Formula, Symmetry, Case, experiment, Functional, Remark, Result
cesium magnesium zinc arsenide (Cs3Mg2ZnAs3), C2/m, (001) surface, -, r²SCAN+rVV10, -, ionisation energy I at the semilocal level 1.34 eV; electron affinity E_ea calculated with a semilocal XC functional 0.21 eV
BaReO4, Cmcm, -, -, r2SCAN, -, magnetization M 0.00 μB per atom
Ti5SiSb3, Pnma, -, -, r2SCAN, -, ΔE_f -0.61 eV atom⁻¹
CsZr3CoP2S2, R-3m, -, -, PBEsol, -, magnetization M 0.00 μB per atom
calcium bismuth iodide (Ca2BiI), R-3m, -, -, "HSE06 with spin-orbit coupling where it matters, averaged at 300 K, over all directions", -, HSE06 mean hole effective mass m_h* 0.38 m0
zircon-type NbBO4, -, -, "density 5.27 g/cm³ (zircon type, X-ray density)", r2SCAN, -, ρ_calc 5.23 g cm⁻³; energy above the lowest-energy combination of other phases -53 meV/atom; E_coh per atom 6.80 eV atom⁻¹
LaYO2(CN2), P2_1/m, -, -, HSE06, -, computed minimum direct band gap 5.02 eV
mercury zinc beryllium telluride (HgZn4BeTe6), Cm, -, -, r²SCAN+rVV10, -, ΔE_f -0.44 eV atom⁻¹
MgCoNi12Si11, Pmm2, -, -, r2SCAN, the magnetic order is undecided, site magnetic moment (max.) 0.33 Bohr magnetons; saturation magnetisation μ_0M_s 0.03 T; Fermi-level spin polarization magnitude 11 %; energy of the lowest non-ferromagnetic order relative to the ferromagnetic state 2.9 meV per magnetic atom
magnesium gallium nitride (Mg4Ga2N), I4_1/amd, -, -, HSE06, -, computed E_gap 0.00 eV
intermetallic Li2RhBi, F-43m, -, -, r²SCAN+rVV10, -, volume per atom 16.1 Å³ per atom
Cs2Zn5Te6, P-4m2, -, -, HSE06, -, computed E_gap 1.72 eV
Ir3CuSn4, Pmn21, -, -, r2SCAN, -, shear modulus G 52 GPa; tensile modulus 139 GPa
molybdenum rhenium silicide (MoReSi3), I4mm, (001) surface, -, r2SCAN, -, surface energy γ 1.69 J/m^2
intermetallic Pd5AuSn2, P4/mmm, -, -, r2SCAN, -, ρ_calc 12.25 g cm⁻³; energy above the lowest-energy combination of other phases 25 meV/atom; E_coh per atom 4.23 eV atom⁻¹; D(E_F) 0.37 per eV per atom
tin oxide (Sn5O6), P2_1/c, (401) surface, -, r2SCAN, -, surface energy γ 0.47 J/m^2
indium aluminum nitride (InAl4N5), I-4, -, "Al0.8In0.2N (alloy, P63mc): band gap 4.24 eV (film, along c, 300 K, spectroscopic ellipsometry)", r²SCANh, -, computed minimum direct band gap 4.13 eV; ρ_calc 4.34 g cm⁻³; energy above the lowest-energy combination of other phases 45 meV/atom
nickel scandium niobium oxide (NiSc5Nb6O24), P2/c, -, -, HSE06, -, computed E_gap 1.92 eV
CuCo2O3(OH), P2_1/m, -, -, r²SCAN+U, -, bulk elastic modulus 168 GPa
Mo2CdB2, I-4m2, -, -, r2SCAN, -, ΔE_f -0.33 eV atom⁻¹
HfTi2Hg4, I4mm, (001) surface, -, r2SCAN, "on the second side of (001), next to Hg", "r2SCAN H2(g) dissociative chemisorption barrier 1.23 eV; energy of the H2 dissociation transition state with the r2SCAN functional 1.23 eV; adsorption energy ΔE_ads of H2 dissociated into neighboring fragments, calculated with r2SCAN 0.78 eV"
Pt3Ag2, Cmcm, -, -, r2SCAN, -, shear modulus G 45 GPa; tensile modulus 126 GPa
YPt5Si, P4/mmm, -, -, r2SCAN, -, bulk elastic modulus 203 GPa
strontium molybdenum oxide (Sr3MoO6), P1, -, -, HSE06, -, computed E_gap 3.66 eV